PBE+D3(BJ) predicts that a 2D sheet of GaTeCl (Pnnm) (layer count 1) has an EA of 4.24 eV. MACE-MPA-0 (machine-learned potential) predicts that scandium indium oxide (ScInO3) (Pna2_1) has a bulk elastic modulus of 163 GPa. r2SCAN meta-GGA predicts that Li3Ag2 intermetallic (P4/mmm) has an average DOS within approximately ±0.2 eV of the Fermi level of 0.300 states/eV per atom. PET-OMat-S (machine-learned potential) gives titanium niobium aluminum carbide (Ti3Nb3Al2C4) (P-3m1) a formation energy of -0.70 eV/atom. PBE+D3(BJ) gives a 2D sheet of VOBr (Pmmn) (2 layers thick) a cleavage energy Ecl of 0.29 J/m2. DFT (PBEsol) gives lanthanum nickel germanide (LaNi2Ge2) (I4/mmm) a lattice parameter a of 4.163 angstrom and a lattice constant c of 9.743 angstrom. Experiment gives it a = 4.186, c = 9.904 Å (ThCr2Si2-type body-centred tetragonal, 300 K, powder XRD). DFT (PBE) predicts that the (11-20) surface of IrPd2NiSi2 (P3m1) (4.0 Å film) has an electron work function of 4.81 eV. PBE+D3(BJ) predicts that Cd_Tl in Li5TlIn intermetallic (R3m) (1 out of 4) (remark: doubtful: it includes the strain energy of another functional's geometry) has a substitutional energy of 0.24 eV.